Within WC, CaCN2 (R-3m) (+0.75% biaxial strain in the (0001) plane) (remark: without LO-TO splitting) is found to have a highest phonon wavenumber at q = 0 (without LO–TO splitting) of 2053 cm-1. Experimentally, unstrained CaCN2 (R-3m) has a highest zone-centre phonon of 2031 cm⁻¹ (powder, IR absorption). Within LDA, half-Heusler NbCoSb (F-43m) (remark: without LO-TO splitting) is found to have a highest phonon wavenumber at q = 0 (without LO–TO splitting) of 237 cm-1. Within PBEsol, HfAu2Al (Fm-3m) (remark: without LO-TO splitting) is found to have a highest phonon wavenumber at q = 0 (without LO–TO splitting) of 199 cm-1. Within PBEsol, zinc-blende ZnS (remark: without LO-TO splitting) is found to have a highest phonon wavenumber at q = 0 (without LO–TO splitting) of 280 cm-1. Measurements on ZnS (F-43m) find a highest zone-centre phonon of 278 cm⁻¹ (at 16 K, by Raman scattering). Within EAM (force field), 2H-Ag (at 4.5 GPa) (remark: without LO-TO splitting) is found to have a highest phonon wavenumber at q = 0 (without LO–TO splitting) of 191 cm-1. Within PET-OMat-S (machine-learned potential), InBiAu (No. 216) (remark: without LO-TO splitting) is found to have a highest phonon wavenumber at q = 0 (without LO–TO splitting) of 88 cm-1. W2VTa (No. 123) was studied in PBEsol (remark: without LO-TO splitting), where its highest phonon wavenumber at q = 0 (without LO–TO splitting) equals 268 cm-1. hexagonal WC ((10-10)-plane biaxial strain: +2.25%) was studied in CHGNet 0.3.0 (machine-learned potential) (remark: without LO-TO splitting), where its highest phonon wavenumber at q = 0 (without LO–TO splitting) equals 359 cm-1. InAl2N2As (I-4m2) was studied in PET-OMat-S (machine-learned potential) (remark: without LO-TO splitting), where its highest phonon wavenumber at q = 0 (without LO–TO splitting) equals 529 cm-1. Co6WTa (No. 187) was studied in PBEsol (remark: without LO-TO splitting), where its highest phonon wavenumber at q = 0 (without LO–TO splitting) equals 313 cm-1. TiTaW2 (P4mm) was studied in EAM (force field) (remark: without LO-TO splitting), where its highest phonon wavenumber at q = 0 (without LO–TO splitting) equals 260 cm-1. Within MEAM (force field), B1 TiC ((110)-plane biaxial strain: +1.6%) (remark: without LO-TO splitting) is found to have a highest phonon wavenumber at q = 0 (without LO–TO splitting) of 708 cm-1.